Calculated properties

According to TPSS, V2O3 (space group Pnma) has an electronic density of states near the Fermi level (within about 0.4 eV) of 0.537 states/eV per atom, a spin polarization around the Fermi energy of 65.36 % and a largest atomic spin magnetic moment of 1.657 μB. In experiments on V2O3 (C2/c), the ordered moment is 1.2 μB (for V, neutron diffraction).
At the DFT (PBE) level, C4 Ta2 Ti1 V5 (space group P3m1) (biaxially strained by -4.5% in the (0001) plane, cell otherwise fixed) shows an electronic density of states near the Fermi level (within about 0.4 eV) of 0.553 states/eV per atom, a strain energy of 92.01 meV per atom and an average in-plane normal stress (+ tensile, − compressive) of -30.53 GPa.
At the AM05 level, Co6 Hf1 Si6 Zr2 (space group C2/m) ((001) in-plane biaxial strain of -1.6%) shows an electronic density of states near the Fermi level (within about 0.4 eV) of 0.555 states/eV per atom.
At the RPBE level, Cd1 Mn1 Se2 (space group R-3m) shows an electronic density of states near the Fermi level (within about 0.4 eV) of 0.123 states/eV per atom and a largest atomic spin magnetic moment of 4.296 μB.
According to r2SCAN meta-GGA, ordered Si$_{1.5}$Ge$_{0.5}$C (space group Cm) ((001) in-plane biaxial strain of -2.4%) (remark: doubtful) has an electronic density of states near the Fermi level (within about 0.4 eV) of 0.133 states/eV per atom.
At the PBE+D3(BJ) level, Mo2 S8 Ta1 W1 (space group Imm2) ((010) in-plane biaxial strain of +3.6%) shows an electronic density of states near the Fermi level (within about 0.4 eV) of 0.212 states/eV per atom, a strain energy of 37.35 meV per atom and an average in-plane normal stress (+ tensile, − compressive) of 8.845 GPa.
According to DFT (PBE), O8 Ti2 V1 W1 (space group C222) (+3.6% strain applied along the [010] axis) has an electronic density of states near the Fermi level (within about 0.4 eV) of 0.516 states/eV per atom, a spin polarization around the Fermi energy of 58.29 % and a largest atomic spin magnetic moment of 1.750 μB.
According to DFT (PBE), cubic SiAs$_{2}$ has an electronic density of states near the Fermi level (within about 0.4 eV) of 0.185 states/eV per atom.